Simulation summary

beta-quartz-type beryllium fluoride
functional: DFT-PBEsol
energy relative to the P3121 structure: 2.58 meV/atom

Sn<sub>2</sub>Ge<sub>3</sub>Si<sub>3</sub> in Pm, under biaxial strain of -1.2% in the (001) plane
functional: DFT-r2SCAN
lattice constant a: 7.030 Å
lattice constant b: 4.056 Å
lattice constant c: 7.157 Å
density: 4.645 g/cm³
mean distance to the nearest neighbour: 2.438 Å
shortest distance from Sn to its first shell of neighbours: 2.524 Å

MoWS<sub>2</sub>Se<sub>2</sub> in P-6m2, under biaxial strain of +1.2% in the (0001) plane
functional: PBE+D3(BJ)
volume: 19 Å³/atom

NbTaN<sub>2</sub> in P4/mmm
functional: PET-OMAD-S (machine-learned potential)
elastic constant C44: 110.7 GPa
Poisson's ratio (Hill average): 0.308
longitudinal speed of sound in a polycrystal: 6.829 km/s
transverse speed of sound in a polycrystal: 3.595 km/s
elastic Debye temperature: 546.8 K

NbW<sub>2</sub>TiC<sub>4</sub> in Pmm2, 10 GPa
functional: DFT-r2SCAN
longest distance from Nb to its first shell of neighbours: 2.247 Å
change in volume: -3.062 %

TiSiC<sub>2</sub> in P3m1
functional: PET-MAD-S 1.6 (machine-learned potential)
bulk modulus: 187 GPa

Heusler FeCo<sub>2</sub>Si
functional: DFT-PBEsol
formation energy: -0.4 eV/atom
observed: formation enthalpy -154 kJ/mol (powder, 298 K, high-temperature direct synthesis calorimetry)

sodium titanium disulfide (NaTiS<sub>2</sub>) in R-3m
functional: DFT-PBEsol
lowest optical phonon at the zone centre (negative if imaginary): 151.9 cm⁻¹